{"formula": "Zn₃Au", "sg": "P6₃/mmc", "case": "on the lattice of PdZn3", "xc": "r2SCAN", "mean density of states in a window of roughly ±0.2 eV centred on EF [states/eV per atom]": 0.212}
{"formula": "LiSO₃F", "sg": "C2/m", "case": "+1.5% biaxial strain in the (001) plane, other dimensions held", "xc": "DD-RSH-CAM", "calculated band gap [eV]": 12.02}
{"formula": "Cu₄Ru", "sg": "R3̄m", "xc": "PBEsol", "mean density of states in a window of roughly ±0.2 eV centred on EF [states/eV per atom]": 0.693, "G_VRH [GPa]": 68.97, "E_VRH [GPa]": 185.2, "C11 [GPa]": 315.6, "C12 [GPa]": 171.0, "C13 [GPa]": 117.8}
{"formula": "NaBHfO₄", "sg": "I4̄", "xc": "r2SCAN", "hole effective mass (harmonic mean over directions) [m₀]": 3.220}
{"formula": "Pt₅TiP", "sg": "P4/mmm", "xc": "HSE06", "bulk modulus [GPa]": 248}
{"formula": "Zn₃CdMg₂Te₆", "sg": "P3m1", "case": "+0.8% biaxial strain in the (0001) plane", "xc": "r2SCAN", "mean atomic volume [Å³ per atom]": 31.7}
{"formula": "BaNaSF", "sg": "P4/nmm", "xc": "r2SCAN", "hole effective mass (harmonic mean over directions) [m₀]": 1.282}
{"formula": "BiCsSeTe", "sg": "R3m", "xc": "HSE06", "enthalpy of formation [eV atom⁻¹]": -0.75}
{"formula": "AlPdBaSi₂", "sg": "I4̄m2", "xc": "BEEF-vdW", "calculated band gap [eV]": 0.00}
{"formula": "Mg₂SiO₄", "sg": "Cmc2₁", "case": "at 5 GPa", "xc": "PBEsol", "remark": "without LO-TO splitting", "highest-frequency Γ mode without LO–TO splitting [cm⁻¹]": 897, "experimental value": "Mg2SiO4 (Fd-3m) at ambient pressure: highest zone-centre phonon = 834 cm⁻¹ (Raman)"}
{"formula": "Zn₂BeTe₃", "sg": "P3m1", "case": "at 1.5 GPa", "xc": "PET-MAD-S 1.6+D3(BJ) (machine-learned potential)", "remark": "without LO-TO splitting", "highest-frequency Γ mode without LO–TO splitting [cm⁻¹]": 477}
{"formula": "TiSi2-type TiGe₂", "case": "-1.5% uniaxial strain along [001]", "xc": "r2SCAN", "longest Ti–neighbour distance in the first coordination sphere [Å]": 2.928, "mean transverse strain ε_trans [%]": 0.365}
{"formula": "MgPt₅", "sg": "P4/mmm", "xc": "PBEsol", "minimum optical phonon frequency ω_min at the Γ point (imaginary modes negative) [cm⁻¹]": 49.16}
{"formula": "CoCu₂", "sg": "P3̄m1", "xc": "HSE12", "remark": "doubtful; without LO-TO splitting", "highest-frequency Γ mode without LO–TO splitting [cm⁻¹]": 244}
{"formula": "Ta2Cr", "sg": "P4/nmm", "xc": "HSE06", "remark": "without LO-TO splitting", "highest-frequency Γ mode without LO–TO splitting [cm⁻¹]": 330}
{"formula": "Mg₂SbAsO₆", "sg": "Cmcm", "xc": "MACE-MPA-0 (machine-learned potential)", "enthalpy of formation [eV atom⁻¹]": -2.08}
{"formula": "As₂Se₃", "sg": "C2/m", "xc": "LDA", "remark": "doubtful: it includes the strain energy of another functional's geometry", "enthalpy of formation [eV atom⁻¹]": -0.11, "experimental value": "As2Se3 (phase not stated): formation enthalpy = -102.6 kJ/mol"}
{"formula": "InBPSb", "sg": "R3m", "xc": "LDA+SOC", "remark": "doubtful: the gap is so narrow that the bands may be inverted", "CBM effective mass [m₀]": 0.31}
{"formula": "V₅Mo", "sg": "Cmmm", "xc": "r2SCAN", "mean density of states in a window of roughly ±0.2 eV centred on EF [states/eV per atom]": 1.359, "Drude plasma energy ħω_p averaged over directions [eV]": 6.301, "ρ0λ averaged over transport directions [10⁻¹⁶ Ω m²]": 5.380}
{"formula": "AuTi₆Te₂", "sg": "P6̄2m", "xc": "SG4", "calculated band gap [eV]": 0.00}
{"formula": "hexagonal VB₂", "xc": "PBEsol+SOC", "mean density of states in a window of roughly ±0.4 eV centred on EF [states/eV per atom]": 0.403}
{"formula": "Ca2Au", "sg": "Cmce", "case": "+1% uniaxial strain along [100], other dimensions held", "xc": "HSE06", "calculated band gap [eV]": 0.00}
{"formula": "ZnPbCdMgSe₄", "sg": "I4̄", "case": "+2% uniaxial strain along [110], other dimensions held", "xc": "PBEsol+D3", "calculated band gap [eV]": 1.16}
{"formula": "WLu₃Y₃O₁₂", "sg": "R3", "xc": "PBEsol", "G_VRH [GPa]": 70.86, "E_VRH [GPa]": 184.8, "highest phonon frequency at q = 0 for the cell used in the calculation [cm⁻¹]": 786.3, "enthalpy of mixing ΔH_mix from the R3̄ end members Y₆WO₁₂ and Lu₆WO₁₂ [meV per atom]": 1.453, "VRH Poisson's ratio": 0.304, "longitudinal wave velocity of the polycrystalline aggregate [km/s]": 5.650}
{"formula": "BiZnRb", "sg": "P6̄m2", "xc": "PET-OMat-S (machine-learned potential)", "C44 [GPa]": 6.20, "VRH Poisson's ratio": 0.229, "longitudinal wave velocity of the polycrystalline aggregate [km/s]": 2.546, "polycrystalline transverse sound velocity [km/s]": 1.509, "θD^el [K]": 147.7}
{"formula": "MgBaO₂", "sg": "P4/nmm", "xc": "LDA", "CBM effective mass [m₀]": 0.48}
{"formula": "wolframite TaInO₄", "case": "+1% biaxial strain in the (001) plane", "xc": "HSE06+BSE", "Eb (lowest direct exciton) [eV]": 0.514, "excitation energy of the lowest-lying bright excitonic state [eV]": 4.984, "589 nm refractive index with excitonic contributions included": 2.232}
{"formula": "Si2CGe", "sg": "Fmm2", "case": "-2.4% uniaxial strain along [001], other dimensions held", "xc": "GFN1-xTB (tight binding)", "mean density of states in a window of roughly ±0.2 eV centred on EF [states/eV per atom]": 0.080, "strain energy [meV per atom]": 5.331, "uniaxial normal stress (compression negative) [GPa]": -4.042}
{"formula": "In₃AgP₂Te₂", "sg": "P4̄m2", "xc": "GAM", "mean atomic volume [Å³ per atom]": 31.5}
{"formula": "GaCuSeS", "sg": "Cc", "xc": "HSEsol", "calculated band gap [eV]": 1.78, "experimental value": "GaCuSeS (I-42d): band gap = 2.08 eV (experimental value quoted from Samanta)"}
{"formula": "NiB", "sg": "Pnma", "xc": "TM", "mean density of states in a window of roughly ±0.2 eV centred on EF [states/eV per atom]": 0.385, "ΔE (vs. Cmcm phase) [meV per atom]": 8.23}
{"formula": "InSr₂NaI₆", "sg": "R3", "xc": "PBEsol+D3", "remark": "doubtful: it includes the strain energy of another functional's geometry", "enthalpy of formation [eV atom⁻¹]": -1.61}